In the lab, unstrained HfS2 (1T, P-3m1) shows a = 3.63, c = 5.854 Å. In the lab, unstrained HfS2 (hexagonal, P-3m1) shows a density of 6.03 g/cm³ (theoretical density). r2SCAN+D3(BJ) gives 1T-HfS2 in P-3m1, #164 (biaxially strained by -0.75% in the (0001) plane) an a of 3.593 Å, a length of lattice vector c of 5.883 Å, a density ρ of 6.126 g/cm³, a mean NN distance of 2.528 Å, a distance from hafnium to the closest atom in its first coordination shell of 2.528 Å and a largest Hf–ligand distance in the first coordination shell of 2.528 Å.